First-principles data

CHGNet 0.3.0+D3(BJ) (machine-learned potential) gives TiF$_2$Cl$_2$ (Cmmm) (-0.5% biaxial strain in the (010) plane) an atomic volume of 23 A^3/atom.
PBEsol gives Nb$_3$TaO$_8$ (Cmmm) (+2% biaxial strain in the (001) plane, other dimensions held) a calculated bandgap of 0.0 eV.
PBEsol gives BC8 silicon an atomic volume of 18 A^3/atom. Measurements on it find a volume of 18.26 Å³/atom (diffraction).
PBEsol predicts that PbMg$_7$Se$_6$Te$_2$ (Amm2) (+1.2% uniaxial strain along [001]) has an atomic volume of 29 A^3/atom.
r2SCAN predicts that InSc$_2$YN$_4$ (Pmm2) has an atomic volume of 13 A^3/atom.
r2SCAN predicts that sodium germanate (Cmc2$_1$) (remark: doubtful) has a hole effective mass (harmonic mean over directions) of 3.419 mₑ.
LDA gives AlYN$_2$ (R-3m) a lowest optical phonon frequency at Γ (imaginary shown as negative) of 175.4 cm⁻¹.
PBEsol gives tin dioxide (P3$_2$21) (at 16 GPa) a calculated bandgap of 0.0 eV. Measurements on SnO2 (P42/mnm) find a band gap of 3.6 eV (n-type).